Calculated properties

compound, symmetry, system, measured, theory, remark, ω_max(Γ) [cm-1]
Na3OCl, Pm-3m, "+2% biaxial strain in the (001) plane, other dimensions held", -, DFT (LDA), without LO-TO splitting, 448
CdF2, -, sheet, -, PBEsol+D3, without LO-TO splitting, 328
LaAlInN3, P3m1, on the lattice of YAlInN3, -, DFT (PBEsol), without LO-TO splitting, 627
cubic ZrCu, Pm3̄m, -, -, PW91, without LO-TO splitting, 164
hexagonal ordered NiP₀.₅As₀.₅, P6̄m2, (0001) in-plane biaxial strain of +1%, -, DFT (LDA), without LO-TO splitting, 336
tetragonal LuInN₂, P4/mmm, -, -, DFT (PBE), without LO-TO splitting, 463
Ta2Nb3TiC6, Pm, -, -, PET-OMat-S (machine-learned potential), without LO-TO splitting, 652
fluorite-type cobalt disilicide, -, (001) in-plane biaxial strain of +2%, -, PW91, without LO-TO splitting, 348
RbNiCl3, P63/mmc, -1.5% biaxial strain in the (0001) plane, -, DFT (r2SCAN), without LO-TO splitting, 294
wurtzite magnesium telluride, P6₃mc, optimized starting from the Cmc2_1 phase, -, DFT (PBEsol), without LO-TO splitting, 261
ZrSe2, P-3m1, -1% uniaxial strain along [1-100], -, PBE+D3(BJ), without LO-TO splitting, 251
hexagonal DyFePd₄, P6̄m2, -, -, PET-OMat-S (machine-learned potential), without LO-TO splitting, 271
tetragonal Sn₄C₃Ge, P4̄m2, -, -, PET-OMat-S (machine-learned potential), without LO-TO splitting, 542
monoclinic Cs₂O₆IBr, Cm, (001) in-plane biaxial strain of -2%, -, DFT (PBEsol), without LO-TO splitting, 784
rhombohedral LaAgO₂, R3̄m, -, -, DFT (PBEsol), without LO-TO splitting, 580
cubic cupric ferrite, Fd3̄m, -, "CuFe2O4 (I41/amd): highest zone-centre phonon = 696 cm⁻¹ (powder, nanostructure, Raman spectroscopy at room temperature)", PET-OMat-S (machine-learned potential), without LO-TO splitting, 582